DFT results

wurtzite CdTe by r2SCAN (remark: without LO-TO splitting) -> top optical phonon 143 cm-1; vs experiment: CdTe (F-43m): highest zone-centre phonon = 141 cm⁻¹ (Raman scattering)
AuIn2 (Fm-3m) by PET-OMat-S (machine-learned potential) (remark: without LO-TO splitting) -> top optical phonon 114 cm-1
hcp Y, +1.5% uniaxial strain along [11-20] by MEAM (force field) (remark: without LO-TO splitting) -> top optical phonon 138 cm-1
Sr2SnPbO6 (P4/mmm) by SevenNet-0 (machine-learned potential) (remark: without LO-TO splitting) -> top optical phonon 684 cm-1
HfTi2CN2 (P-3m1) by PET-OMat-S (machine-learned potential) (remark: without LO-TO splitting) -> top optical phonon 624 cm-1
SrPbPBr (Pmm2) by AM05 (remark: without LO-TO splitting) -> top optical phonon 277 cm-1
HfZrTi2Se8 (P422) by PBEsol (remark: without LO-TO splitting) -> top optical phonon 291 cm-1
half-Heusler TiNiSi by MACE-MPA-0 (machine-learned potential) (remark: without LO-TO splitting) -> top optical phonon 316 cm-1
h-ScN (P63/mmc) by r2SCAN (remark: without LO-TO splitting) -> top optical phonon 519 cm-1; vs experiment: ScN (Fm-3m): highest zone-centre phonon = 340.7 cm⁻¹ (film, spectroscopic ellipsometry)
Cd3ZnSe4 (P-43m) by PBE (remark: without LO-TO splitting) -> top optical phonon 180 cm-1
hcp Rh, +2.4% uniaxial strain along [11-20], other dimensions held by GFN1-xTB (tight binding) (remark: without LO-TO splitting) -> top optical phonon 170 cm-1
wurtzite GaP (P6_3mc) by PBE (remark: without LO-TO splitting) -> top optical phonon 354 cm-1; vs experiment: GaP (F-43m): highest zone-centre phonon = 364.2 cm⁻¹ (far-infrared ellipsometry)
Mo2S3Se (P3m1), +1.5% uniaxial strain along [1-100] by PBE+D3(BJ) (remark: without LO-TO splitting) -> top optical phonon 458 cm-1
LaLuO3 (P3m1) by PBEsol (remark: without LO-TO splitting) -> top optical phonon 517 cm-1
KScHf2O6 (Amm2) by SevenNet-0+D3(BJ) (machine-learned potential) (remark: without LO-TO splitting) -> top optical phonon 802 cm-1
cubic SrTiO3 (Pm-3m), +4.5% biaxial strain in the (001) plane by rigid-ion Morse (force field) (remark: without LO-TO splitting) -> top optical phonon 723 cm-1; vs experiment: unstrained SrTiO3 (cubic perovskite, Pm-3m): highest zone-centre phonon = 544 cm⁻¹ (single crystal, 300 K, infrared ellipsometry)
RuCu (Cmmm) by PET-OMat-S (machine-learned potential) (remark: without LO-TO splitting) -> top optical phonon 242 cm-1
Cs2Pb2Cl3Br3 (P-4m2) by PET-MAD-S 1.6 (machine-learned potential) (remark: without LO-TO splitting) -> top optical phonon 217 cm-1
SnSi3O8 (C2) by rigid-ion Morse (force field) (remark: without LO-TO splitting) -> top optical phonon 1057 cm-1
InOF (Fddd), +2.25% shear strain between [100] and [010] by PBEsol (remark: without LO-TO splitting) -> top optical phonon 599 cm-1
Li2Sn2O5 (Ccc2) by rigid-ion Morse (force field) (remark: without LO-TO splitting) -> top optical phonon 878 cm-1
W2MoO9 (Cmmm) by PET-OMat-S (machine-learned potential) (remark: without LO-TO splitting) -> top optical phonon 935 cm-1
Ni3HgC (Pm-3m) by MACE-MPA-0 (machine-learned potential) (remark: without LO-TO splitting) -> top optical phonon 415 cm-1
MoS2, sheet by REBO (force field) (remark: without LO-TO splitting) -> top optical phonon 503 cm-1